First-principles data

Calculations on BiCdO2Cl in P21/m, no. 11 with MACE-MPA-0+D3(BJ) (machine-learned potential) yield a volume of 19 Å³/atom. In the lab, it shows a volume of 18.65 Å³/atom (293 K, diffraction).
With SevenNet-0 (machine-learned potential), we obtain for SiO2 in P6222 (-1.2% uniaxial strain along [1-100]) an energy relative to the unstrained cell of 0.770 meV/atom and a uniaxial stress, positive in tension of -1.454 GPa.
Calculations on a two-dimensional crystal of titanium tin sulfide (Ti3SnS8) with HSEsol yield a calculated smallest direct gap of 0.422 eV.
Calculations on scandium iron boride (Sc3Fe20B6) in Fm-3m, no. 225 with PBE yield a largest spin moment on one atom of 2.170 μB.
Calculations on Ti3Cr2N5 in C2/m (+1.6% biaxial strain in the (010) plane) with rVV10 yield a density of states within about 0.2 eV of the Fermi level of 0.397 states/eV per atom, a spin polarisation near the Fermi level of -17.06 % and a largest spin moment on one atom of 2.182 μB.
With r2SCAN, we obtain for sodium copper arsenide (NaCuAs) in P63/mmc, no. 194 a bulk modulus of 45 GPa.
With PBE+U, we obtain for sodium strontium vanadium oxide (NaSrVO4) in Pnma, no. 62 a lattice constant a of 7.182 Å, a lattice constant b of 5.884 Å and a lattice constant c of 10.29 Å.
With LDA, we obtain for GeSi9 in R3m (+1.5% biaxial strain in the (0001) plane) a calculated smallest direct gap of 0.993 eV.
Calculations on GaAuSTe in Fmmm, no. 69 with r2SCAN yield a volume of 23 Å³/atom.
With PBEsol, we obtain for MgGeN2 in P3m1, no. 156 (at 12 GPa) (remark: doubtful) a static dielectric constant of 10.
Calculations on wurtzite LiCl with CHGNet 0.3.0 (machine-learned potential) yield a volume of 22 Å³/atom. In the lab, LiCl (Fm-3m) shows a volume of 17.00 Å³/atom (diffraction).
Calculations on Ca3Mn2Zn2As4 in C2/m with PBE yield a lattice constant a of 7.321 Å, a lattice constant b of 4.237 Å, a lattice constant c of 15.48 Å and a β of the conventional cell of 90.20 °.